Calculated properties

At the mBEEF level, MoNb₂V₃ [R3̄m, No. 166] (-3% biaxial strain in the (0001) plane) shows an average volume per atom of 14.9 Å3/atom.
According to PBEsol, TiAl2 [I41/amd] (+3% biaxial strain in the (001) plane) has an average volume per atom of 16.2 Å3/atom. In experiments on unstrained TiAl2 (Cmmm), the volume is 16.09 Å³/atom (diffraction).